Q: What does PET-MAD-S 1.6 (machine-learned potential) give for In2AlN3 (space group Immm, #71) (in the unit cell of Sc2AlN3)?
A: The Voigt–Reuss–Hill shear modulus is 166.2 GPa, the Young's modulus E in the Hill approximation is 421.6 GPa, the νH is 0.268, the speed of sound (longitudinal, polycrystalline) is 8.105 km/s, the vt (polycrystal) is 4.562 km/s and the elastic Debye temperature θD is 693.5 K.

Q: What does DFT (PBE) give for wurtzite GaN (space group P63mc)?
A: The Voigt–Reuss–Hill shear modulus is 104.4 GPa, the Young's modulus E in the Hill approximation is 260.2 GPa, the elastic tensor component C11 is 323.5 GPa, the elastic tensor component C12 is 111.6 GPa and the elastic tensor component C13 is 78.22 GPa.
Experiment gives it a shear modulus of 118 GPa, a Young's modulus of 320 GPa, a C11 of 359.4 GPa (wurtzite, single crystal, 303 K, resonant ultrasound spectroscopy with laser-Doppler interferometry), a C12 of 145 GPa (wurtzite) and a C13 of 106 GPa (single crystal, 300 K).

Q: What does Stillinger-Weber (force field) give for CdHgZnS3 (space group Imm2)?
A: The Voigt–Reuss–Hill shear modulus is 28.12 GPa and the Young's modulus E in the Hill approximation is 74.62 GPa.

Task: estimate the GFN1-xTB (tight binding) result for β-silicon carbide.
Answer: Voigt–Reuss–Hill shear modulus 137.3 GPa, Young's modulus E in the Hill approximation 336.7 GPa, total-energy difference E − E_P-6m2 -416.0 meV per atom, νH 0.226 and empirical Vickers hardness estimate 20.74 GPa
Experiment gives it a shear modulus of 192 GPa (zinc blende (3C, beta), quoted earlier experiment), a Young's modulus of 430 GPa (β, cubic), a Poisson's ratio of 0.17 (β) and a Vickers hardness of 26 GPa (β).

Task: estimate the MACE-MPA-0 (machine-learned potential) result for Y2TaSbO8 (space group Cm, #8).
Answer: Voigt–Reuss–Hill shear modulus 70.59 GPa, Young's modulus E in the Hill approximation 174.9 GPa, νH 0.239, speed of sound (longitudinal, polycrystalline) 5.747 km/s, vt (polycrystal) 3.366 km/s and elastic Debye temperature θD 466.5 K

Task: estimate the PET-OMAD-S (machine-learned potential) result for zinc germanium nitride (space group R3m, #160).
Answer: Voigt–Reuss–Hill shear modulus 77.78 GPa, Young's modulus E in the Hill approximation 200.5 GPa, elastic tensor component C11 281.7 GPa, elastic tensor component C12 111.5 GPa, elastic tensor component C13 82.06 GPa and elastic tensor component C33 308.2 GPa

Q: What does MACE-MPA-0 (machine-learned potential) give for Mg2SiGeO6 (space group R3, #146)?
A: The Voigt–Reuss–Hill shear modulus is 105.6 GPa, the Young's modulus E in the Hill approximation is 263.9 GPa, the elastic tensor component C11 is 372.1 GPa, the elastic tensor component C12 is 131.5 GPa, the elastic tensor component C13 is 70.46 GPa and the elastic tensor component C33 is 309.6 GPa.

Task: estimate the SevenNet-l3i5 (machine-learned potential) result for Pt3NiGeSi3 (space group Pm, #6).
Answer: Voigt–Reuss–Hill shear modulus 33.72 GPa, Young's modulus E in the Hill approximation 93.92 GPa, νH 0.393, speed of sound (longitudinal, polycrystalline) 4.149 km/s, vt (polycrystal) 1.743 km/s and elastic Debye temperature θD 238.1 K

Task: estimate the PET-OMat-S (machine-learned potential) result for TiWAl6 (space group C2/m).
Answer: Voigt–Reuss–Hill shear modulus 89.50 GPa, Young's modulus E in the Hill approximation 216.2 GPa, νH 0.208, speed of sound (longitudinal, polycrystalline) 6.766 km/s, vt (polycrystal) 4.108 km/s and elastic Debye temperature θD 543.1 K

Q: What does PET-MAD-S 1.6 (machine-learned potential) give for Nb3Se4 (space group P63/m, #176)?
A: The Voigt–Reuss–Hill shear modulus is 48.33 GPa, the Young's modulus E in the Hill approximation is 118.0 GPa, the elastic tensor component C11 is 112.0 GPa, the elastic tensor component C12 is 34.75 GPa, the elastic tensor component C13 is 46.45 GPa and the elastic tensor component C33 is 168.7 GPa.

Task: estimate the MACE-MPA-0 (machine-learned potential) result for D022 Pd3Ta (space group I4/mmm, #139).
Answer: Voigt–Reuss–Hill shear modulus 95.39 GPa, Young's modulus E in the Hill approximation 251.3 GPa, elastic tensor component C11 305.7 GPa, elastic tensor component C12 211.0 GPa, elastic tensor component C13 175.6 GPa and elastic tensor component C33 329.5 GPa

Q: What does DFT (r2SCAN) give for Mg3HgO4 (space group P2/m)?
A: The Voigt–Reuss–Hill shear modulus is 66.99 GPa, the Young's modulus E in the Hill approximation is 175.3 GPa, the νH is 0.308, the speed of sound (longitudinal, polycrystalline) is 6.095 km/s and the vt (polycrystal) is 3.210 km/s.

Q: What does CHGNet 0.3.0 (machine-learned potential) give for Li2SbNbO6 (space group R-3, #148)?
A: The Voigt–Reuss–Hill shear modulus is 70.33 GPa, the Young's modulus E in the Hill approximation is 178.5 GPa, the elastic tensor component C11 is 224.2 GPa, the elastic tensor component C12 is 73.67 GPa, the elastic tensor component C13 is 91.15 GPa and the elastic tensor component C33 is 198.7 GPa.

Q: What does Stillinger-Weber (force field) give for Hg2CdSTe2 (space group Imm2, #44)?
A: The Voigt–Reuss–Hill shear modulus is 18.49 GPa, the Young's modulus E in the Hill approximation is 49.10 GPa, the νH is 0.328, the speed of sound (longitudinal, polycrystalline) is 3.154 km/s, the vt (polycrystal) is 1.597 km/s and the elastic Debye temperature θD is 170.5 K.

Q: What does PET-OMat-S (machine-learned potential) give for ordered Hf0.8Zr0.2N (space group R-3m, #166)?
A: The Voigt–Reuss–Hill shear modulus is 135.1 GPa, the Young's modulus E in the Hill approximation is 343.0 GPa, the elastic tensor component C11 is 419.3 GPa, the elastic tensor component C12 is 150.2 GPa, the elastic tensor component C13 is 178.2 GPa and the elastic tensor component C33 is 385.0 GPa.

Q: What does SevenNet-l3i5 (machine-learned potential) give for Y2LuScO6 (space group P-6m2)?
A: The Voigt–Reuss–Hill shear modulus is 64.30 GPa, the Young's modulus E in the Hill approximation is 168.2 GPa, the elastic tensor component C11 is 242.6 GPa, the elastic tensor component C12 is 128.7 GPa, the elastic tensor component C13 is 96.37 GPa and the elastic tensor component C33 is 199.9 GPa.